Q: What does LDA give for PbSi5C3Ge3 in P3m1?
A: The average DOS within approximately ±0.4 eV of the Fermi level is 0.223 states/eV per atom.

Task: estimate the r²SCAN+rVV10 result for Ge2Ga2S5 in P-3m1 (-3.6% biaxial strain in the (0001) plane, other dimensions held).
Answer: mean nearest-neighbour (NN) spacing 2.462 Å, shortest S nearest-neighbour distance 2.317 Å and maximum distance from S to its first-shell neighbors 2.637 Å

Q: What does BEEF-vdW give for BeCd5S4Te2 in P3m1?
A: The lowest zone-center optical phonon frequency (negative if imaginary) is 18.33 cm-1.

Q: What does PBEsol give for CrNi6Sb in P4/mmm (-0.8% uniaxial strain along [110])?
A: The total magnetic moment per atom is 0.3 μ_B/atom.

Q: What does HSE06 give for In3Ga2P4As in I-4m2 (at 3 GPa)?
A: The change in cell volume is -3.904 %.

Q: What does PBEsol give for Ni3Ag6InSb in Cm (-1% uniaxial strain along [010])?
A: The calculated energy gap is 0.0 eV.

Q: What does PBEsol give for MgMn2NbO6 in P1 (remark: without LO-TO splitting)?
A: The highest-frequency Γ mode without LO–TO splitting is 688 cm-1.

Task: estimate the optB88-vdW result for Ga3PAs2 in C2/c.
Answer: average DOS within approximately ±0.4 eV of the Fermi level 0.473 states/eV per atom

Q: What does r2SCAN give for Ni2CuGa in P4/mmm?
A: The mass density is 9.197 g/cm³, the mean nearest-neighbour (NN) spacing is 2.487 Å, the unit-cell edge length a is 3.673 Å, the cell parameter along the c axis is 3.355 Å and the mean distance between the nickel site and the 12 closest atoms is 2.524 Å.

Task: estimate the SevenNet-0 (machine-learned potential) result for Hf4Si2CP in P-3m1.
Answer: elastic stiffness c44 109.2 GPa, Poisson's ratio (Voigt–Reuss–Hill average) 0.315, longitudinal acoustic velocity (polycrystalline average) 5.046 km s⁻¹, polycrystalline transverse sound velocity 2.623 km s⁻¹ and Debye characteristic temperature from elastic data 339.7 K

Q: What does MS0 give for LaRh2O6 in P-31m?
A: The total magnetic moment per atom is 0.3 μ_B/atom.

Task: estimate the AM05 result for Sr2Zn3Ga4Si in P-4m2.
Answer: average DOS within approximately ±0.2 eV of the Fermi level 0.292 states/eV per atom

Q: What does MACE-MPA-0 (machine-learned potential) give for InZrSc5Sn in Amm2?
A: The volume is 23 Å3/atom.

Q: What does r2SCAN give for V3MnGa2C2 in P-3m1 (P-3m1 order with 0% unlike pairs)?
A: The E_f is -0.5 eV per atom.

Task: estimate the r²SCAN0 result for Rb2TiClBr5 in I4mm.
Answer: strong-absorption onset (α = 10 μm⁻¹) 4.033 eV, R(589 nm) 10.08 %, index of refraction at 589 nm 1.930, 589 nm extinction coefficient 0.000, index of refraction at 193 nm 1.494 and 193 nm extinction coefficient 0.964

Task: estimate the PBEsol+D3 result for C3H3N7S3 in P-1 (at 1.5 GPa).
Answer: calculated direct band gap 0.792 eV

In the lab, Y2O3 (Ia-3) shows a volume of 14.87 Å³/atom (diffraction).
Q: What does PBEsol give for A-type yttrium oxide?
A: The volume is 13 Å3/atom.

Task: estimate the MACE-MPA-0 (machine-learned potential) result for PbSbAsO6 in P312.
Answer: elastic stiffness c44 35.90 GPa, Poisson's ratio (Voigt–Reuss–Hill average) 0.294, longitudinal acoustic velocity (polycrystalline average) 5.007 km s⁻¹, polycrystalline transverse sound velocity 2.703 km s⁻¹ and Debye characteristic temperature from elastic data 370.3 K

Task: estimate the r2SCAN result for Nb4VRh5 in P4/mmm.
Answer: unit-cell edge length a 2.831 Å, cell parameter along the c axis 18.97 Å, mass density 10.24 g/cm³, mean nearest-neighbour (NN) spacing 2.728 Å, shortest V nearest-neighbour distance 2.595 Å and maximum distance from V to its first-shell neighbors 2.831 Å

In the lab, SiP (Cmc21) at ambient pressure shows a band gap of 1.71 eV.
Q: What does HSEsol give for silicon phosphide (SiP) in Pnnm (at 8 GPa)?
A: The calculated energy gap is 0.0 eV.

Q: What does r2SCAN give for Ru2FeAl in Fm-3m (+0.8% biaxial strain in the (110) plane) (remark: not the ground state)?
A: The total magnetic moment per atom is 0.8 μ_B/atom.

Q: What does r2SCAN give for Sc4ZrS in C2/c?
A: The mean distance between the sulfur site and the 6 closest atoms is 2.502 Å.

Task: estimate the LDA result for V4Cr in R-3m (-1% uniaxial strain along [0001]).
Answer: average DOS within approximately ±0.2 eV of the Fermi level 1.437 states/eV per atom

Task: estimate the r2SCAN result for Hf3Ir in Pm-3n.
Answer: volume 19 Å3/atom